Computed values

hexagonal ZnTe in P6_3mc, No. 186, (11-20) surface plane, 8.5 Å thin film by HSE06@PBE -> calculated minimum direct band gap 2.971 eV; vs experiment: ZnTe (P63mc): optical gap = 3.13 eV (nanostructure, 1.5 nm, (11-20) face, UV-Vis absorption)